Calculated properties

With DFT-r2SCAN, we obtain for a neutral Te-on-Sb antisite defect (Te_Sb) in GeSb2Te4 in No. 166 (28-atom simulation cell, with respect to the elemental phases) an E_form of -0.08 eV. With DFT (LDA), we obtain for Ga5PAs2Sb2(11-20) in No. 160 (4.1 Å thick film) a calculated Eg of 1.29 eV. Calculations on aluminum indium gallium oxide (AlIn2GaO6) in No. 146 with DFT-r2SCAN (remark: doubtful: it includes the strain energy of another functional's geometry) yield an excess enthalpy over a mechanical mixture of R3 In3GaO6 and R3 Al3GaO6 of 52.87 meV per atom. Calculations on ordered Ga0.75Al0.25Sb(010) in No. 8 (10.8 Å thick film) with DFT-PBEsol yield a surface energy γ of 0.58 J/m^2. Calculations on a neutral Se vacancy (site 3 of 3) in HfZrSe3Te in P3m1 (24-atom cell, from the pure elements) with rev-vdW-DF2 yield an E_form of 3.67 eV. With DFT-PBEsol, we obtain for the (111) surface of Cu in Fm-3m (8.4 Å film) a D(E) averaged from about 0.2 eV below to about 0.2 eV above EF of 0.316 states/eV per atom. Calculations on the (11-20) facet of gallium sulfide (Ga2S3) in No. 148 (12.4 Å thick film) with DFT-PBE (remark: doubtful: the cells may differ in a second way, such as a distortion that only some of them made, so their differences needn't come from the stated change) yield an electron affinity of 4.72 eV. Calculations on a neutral Ga-on-In antisite defect (Ga_In) (site 2 of 3) in ordered In0.75Ga0.25P in No. 8 (32-atom simulation cell) with DFT-r2SCAN yield a calculated largest spacing between adjacent energy levels near the Fermi level of 0.798 eV and a calculated E_gap (HOMO-LUMO) of 0.798 eV. As measured, In0.75Ga0.25P (P63mc) has a band gap of 1.6 eV (nanostructure, 10 K, photoluminescence assigned to band-to-band emission). Calculations on intermetallic NiCu2 in No. 71 with EAM (force field) yield a volume of 11.7 Å³/atom. Calculations on C substituting for N in Zr3N4 in I41/amd (1 in 16) with B3LYP+D3(BJ)-ATM yield a calculated largest spacing between adjacent energy levels near the Fermi level of 0.764 eV and a calculated E_gap (HOMO-LUMO) of 0.000 eV. When undoped Zr3N4 (cubic Th3P4 type, I-43d) is measured, the band gap is 1.6 eV (direct; spectroscopy combined with theory, soft X-ray spectroscopy). With DFT-r2SCAN, we obtain for the (010) facet of indium gallium arsenide (In2GaAs3) in No. 9 (6.3 Å thick film) an electron affinity of 4.65 eV. Calculations on the (001) surface of Re2SiGe in P21 (9.7 Å film) with DFT-r2SCAN (remark: doubtful: it includes the strain energy of another functional's geometry) yield a surface energy γ of 2.25 J/m^2. Calculations on a (001) film of MgCuAl2 (about 11 Å thick) with DFT (LDA) yield a work function Φ of 4.36 eV. With DFT (LDA), we obtain for the (100) facet of lithium nickel oxide (LiNiO2) in No. 12 (9.5 Å thick film) an electron affinity of 6.41 eV. Calculations on the (110) surface of Pb4TeSSe2 in P4mm (15.4 Å film) with DFT-PBEsol yield a calculated direct gap Eg,dir of 0.442 eV. With DFT-PBEsol, we obtain for P substituting for Ge (2-fold site) in SnSi3C2Ge2 in Pmm2 (under +3% of biaxial strain in the (001) plane (on the ordered crystal's own axes), 1 in 8) a substitution energy E_sub of -0.17 eV.